## ordered AlAs0.75Sb0.25 in R3m
LAK results
mean atomic volume: 25 Å³/atom

## 1T-platinum(IV) sulfide
HSE06+D3 results
mean atomic volume: 18 Å³/atom
experiment: volume = 18.26 Å³/atom (diffraction)

## C4H6N2S2Sn in Pmmn, 2 GPa
SevenNet-0+D3(BJ) (machine-learned potential) results
mean atomic volume: 12 Å³/atom
experiment: C4H6N2S2Sn (Pmmn) at ambient pressure: volume = 13.92 Å³/atom (174 K, diffraction)

## GeCl3 in R-3
CHGNet 0.3.0+D3(BJ) (machine-learned potential) results
mean atomic volume: 29 Å³/atom

## Ga4Al4Sb5As3 in P3m1
r²SCAN results
mean atomic volume: 27 Å³/atom

## Hg6S3Se2Te in R3m
MACE-MPA-0 (machine-learned potential) results
mean atomic volume: 30 Å³/atom

## La4AsTe7 in P-4m2
SevenNet-0 (machine-learned potential) results
mean atomic volume: 31 Å³/atom

## SbAlP2 in P-4m2, 2 GPa
r²SCAN results
mean atomic volume: 24 Å³/atom